Task: estimate the r2SCAN result for Hf3O3N2 (1 1 0) (Cmcm).
Answer: surface energy 1.21 J/m²

Q: What does PBEsol give for vasilite (Pd16S7)?
A: The volume is 15.3 Å³ per atom.
In experiments on it, the volume is 15.48 Å³/atom (diffraction).